Calculations on AuCuSn2 (space group P3m1) (-2.4% biaxial strain in the (0001) plane) with DFT-r2SCAN yield a volume of 20.1 Å³/atom.
Calculations on Ga2BAs3 (space group P3m1) (at 1.5 GPa) with SevenNet-0 (machine-learned potential) yield a volume of 19.5 Å³/atom.
With DFT-PBE, we obtain for As₆Ni₁₆SiZr₆ (space group #225) a volume of 13.5 Å³/atom.
With MACE-MPA-0 (machine-learned potential), we obtain for zirconium hafnium oxide (ZrHf₃O₈) (space group #122) a volume of 14.4 Å³/atom.
With GFN1-xTB (tight binding), we obtain for Ge2Si3 (space group R-3m) (+1.5% biaxial strain in the (11-20) plane) a volume of 23.2 Å³/atom.
With rev-vdW-DF2, we obtain for MgSnO2 (space group P4mm) a volume of 18.0 Å³/atom.
With DFT-PBE, we obtain for body-centered cubic thallium a volume of 31.3 Å³/atom. In experiments on it, the volume is 29.25 Å³/atom (diffraction).
With PET-OMAD-S (machine-learned potential), we obtain for Al6PAs4Sb (space group R3) a volume of 23.4 Å³/atom.